Calculated properties

When monoclinic dimanganese trioxide (Mn2O3) (space group #15) is calculated with r2SCAN+U, the density is 5.06 g/cm³. Experimentally, Mn2O3 (cubic, Ia-3) has a density of 5 g/cm³ (298 K).
We ran a learned potential, on a structure that the potential relaxed and DFT didn't on Na2Nb4O11 (space group C2) and found that its volume by a learned potential, on a structure that it relaxed and DFT didn't is 11.94 Å³ per atom, its formation energy by a learned potential, on a structure that it relaxed and DFT didn't is -2.761 eV per atom and its energy above rivals by a learned potential, on a structure that it relaxed and DFT didn't is 29 meV per atom. Measurements on Na2Nb4O11 (C2/c) find a volume of 12.01 Å³/atom (diffraction).
When rhombohedral RbLaO2 (space group #166) is calculated with DFT-HSE06, the computed band gap is 4.86 eV.
We ran r2SCAN+rVV10 on monoclinic MnHfF8 (space group #15) and found that its bulk modulus is 94 GPa.
When hexagonal FeMoCl6 (space group #189) is calculated with r2SCAN+U+rVV10, the magnetic moment is 0.00 μB per atom.
When triclinic K3BiO4 (space group #2) is calculated with DFT-r2SCAN, the formation energy is -1.43 eV per atom.
When CsFeO2 (space group P212121) is calculated with r2SCAN+rVV10, the volume is 18.1 Å³ per atom.
We ran PET-OMat, quasi-harmonic to first order (on a structure that the potential relaxed and DFT didn't) on tetragonal KLaCo4P4 (space group #123) and found that its mean linear thermal expansion at 300 K by a learned potential is 12.3 10⁻⁶/K, its mean linear thermal expansion from 300 to 1000 K by a learned potential is 13.2 10⁻⁶/K, its mean Grüneisen parameter at 300 K by a learned potential is 1.00, its thermal expansion along a at 300 K by a learned potential is 12.2 10⁻⁶/K, its thermal expansion along b at 300 K by a learned potential is 12.2 10⁻⁶/K and its thermal expansion along c at 300 K by a learned potential is 12.4 10⁻⁶/K.
When orthorhombic strontium zincate (SrZnO2) (space group #62) is calculated with DFT-r2SCAN, the density is 5.59 g/cm³, the energy above competing phases is -16 meV/atom and the cohesive energy is 4.56 eV/atom.
When trigonal K2Al2As2O7 (space group #164) is calculated with DFT-r2SCAN, the computed least direct gap is 4.66 eV.
We ran DFT-r2SCAN on NaAgS (space group C2/m) and found that its formation energy is -0.74 eV per atom.
We ran r2SCAN+U on triclinic cobalt(II) metavanadate (CoV2O6) (space group #2) and found that its magnetic moment is 0.00 μB per atom. In experiments on CoV2O6 (C2/m), the saturation moment per atom is 0.5 μB (powder, in a saturating field, 2 K, SQUID-VSM).
We ran DFT-r2SCAN on monoclinic Rb2CrW2O8 (space group #12) and found that its computed band gap is 2.32 eV.
We ran r2SCAN+rVV10 on monoclinic CsTcCl5 (space group #12) and found that its largest atomic moment is 1.95 μB, its magnetisation is 0.00 T and its lead of parallel spins over the best other order is -21 meV per magnetic atom.
We ran DFT-PBE on trigonal elemental sulfur (S) (space group #152) and found that its computed least direct gap is 2.54 eV.
When cubic KAu2 (space group #227) (ISPIN = 1) is calculated with DFT-r2SCAN, the shear modulus is 19 GPa and the Young's modulus is 53 GPa.